First-principles data

Crystal & Symmetry & Case & Functional & Remark & Result & measured \\
\hline
TiMnFe4 & F-43m & - & PBEsol & - & atomic volume 11.9 Å3/atom & - \\
PbOsF$_{6}$ & #166 & - & r2SCAN & - & largest single-site spin moment (m$_{max}$) 1.202 μ_B & - \\
YReNi$_{4}$ & #216 & - & r2SCAN+rVV10 & - & average DOS within approximately ±0.2 eV of the Fermi level 0.775 states/eV per atom; spin polarization P close to the Fermi level -67.80 %; largest single-site spin moment (m$_{max}$) 1.957 μ_B & - \\
Ta$_{2}$Ni$_{5}$Pd$_{5}$ & #47 & -1% uniaxial strain along [010] & PBEsol & - & atomic volume 13.2 Å3/atom & - \\
ZrAl3-type Pd3In & I4/mmm & +1% biaxial strain in the (001) plane & PBEsol & doubtful: the average over energy may be far from the value at the Fermi level itself, and can even change the other way & average DOS within approximately ±0.2 eV of the Fermi level 0.476 states/eV per atom & - \\
C$_{21}$H$_{12}$OS$_{2}$ & #13 & - & HSE06+D3(BJ) & - & calculated E$_{g}$ (direct) 1.701 eV & - \\
LaY$_{2}$RhPd$_{2}$Sn$_{3}$ & #38 & - & r2SCAN & - & atomic volume 22.3 Å3/atom & - \\
Pb2CdSnS4 & P4mm & +1% biaxial strain in the (001) plane & PET-OMat-S (machine-learned potential) & - & strain energy E$_{s}$ 1.908 meV per atom; ⟨σ$_{∥}$⟩ (tension positive) 1.185 GPa & - \\
LaSiO & #166 & - & r2SCAN & - & atomic volume 20.2 Å3/atom & - \\
α-NiMoO4 & C2/m & +2.4% biaxial strain in the (100) plane & r2SCAN & - & calculated band gap E$_{g}$ 2.26 eV & unstrained NiMoO4 (monoclinic alpha-NiMoO4, C2/m): band gap 2.35 eV (powder, UV-Vis absorption) \\
RuCo3Ni & Imm2 & - & PBEsol & - & atomic volume 11.0 Å3/atom & - \\
BaSnCuSe3 & P21/m & - & OFR2 & doubtful: the average over energy may be far from the value at the Fermi level itself, and can even change the other way & average DOS within approximately ±0.4 eV of the Fermi level 0.461 states/eV per atom & - \\
Hg$_{3}$Zn$_{2}$S$_{2}$Te$_{3}$ & #44 & - & PET-OMat-S (machine-learned potential) & - & atomic volume 29.6 Å3/atom & - \\
Pt$_{2}$Si$_{3}$ & #164 & - & HSE06 & doubtful: it includes the strain energy of another functional's geometry & formation energy -0.37 eV per atom & - \\
ZrPt$_{7}$ & #225 & +1.5% uniaxial strain along [111] & PBEsol & - & atomic volume 15.6 Å3/atom & - \\
Mg$_{4}$Cd$_{3}$Se$_{5}$Te$_{2}$ & #160 & - & MS-PBEl & - & average DOS within approximately ±0.4 eV of the Fermi level 0.091 states/eV per atom & - \\
BaZn$_{2}$ & #74 & - & HSE06 & - & atomic volume 27.0 Å3/atom & - \\
BaLuP$_{2}$O$_{8}$ & #164 & +1% biaxial strain in the (0001) plane & r2SCAN & - & out-of-plane strain normal to (0001) -0.860 % & - \\
CrCo2B4 & Immm & - & PET-OMat-S (machine-learned potential) & - & formation energy -0.39 eV per atom & - \\
CsRbBr2I4 & R-3m & - & HSE06 & - & formation energy -0.90 eV per atom & - \\
C2I4O2Pt2 & C2/c & - & HSE06+D3(BJ) & doubtful & electron effective mass 1.64 mₑ & - \\
Hf$_{2}$VMoN$_{2}$ & #38 & - & r2SCAN & - & density 11.06 g cm⁻³; average nearest-neighbor distance 2.064 Å; lattice constant a 3.096 Å; b-axis length 7.599 Å; c-axis length 6.790 Å; mean bond length between the V site and its 3 nearest neighbours 1.983 Å & - \\
Pb3 S1 Se1 Te1 & No. 156 & - & LDA & doubtful: it includes the strain energy of another functional's geometry & formation energy -0.48 eV per atom & - \\
B19 MoRh & #51 & -1% biaxial strain in the (100) plane & r2SCAN & - & atomic volume 14.3 Å3/atom & - \\